Simulation summary

Ni₁₄RhGa in Amm2 by r²SCAN => m(Rh) 0.49 μ_B
La₅Pb₃I in P6₃/mcm by r²SCAN => V/N 33.7 Å³/atom [experiment: volume 31.68 Å³/atom (293 K, diffraction)]
Au₂Ga₃ in P3̄m1 by r²SCAN => Au–Ga nearest-neighbor distance 2.60 Å
C₁₁H₁₁N₃O₂ in Cc by r²SCAN+rVV10 shifted to the HSE06 gap => n at 589 nm along the indicatrix axis 15° from the crystallographic c axis 1.66, refractive index n_b at 589 nm 1.81, principal refractive index at 589 nm (16° from a) 1.98